Calculated properties

We ran GW (G0W0 from PBEsol) on YGaN<sub>2</sub> (space group P-4m2, No. 115) (-3% (001) biaxial strain) and found that its computed band gap is 1.42 eV.

In the lab, unstrained CaSe (Fm-3m) shows a band gap of 3.85 eV. When rock-salt CaSe (space group Fm-3m) (-1% biaxial strain in the (001) plane) is calculated with HSE06@PBE, the computed band gap is 3.02 eV.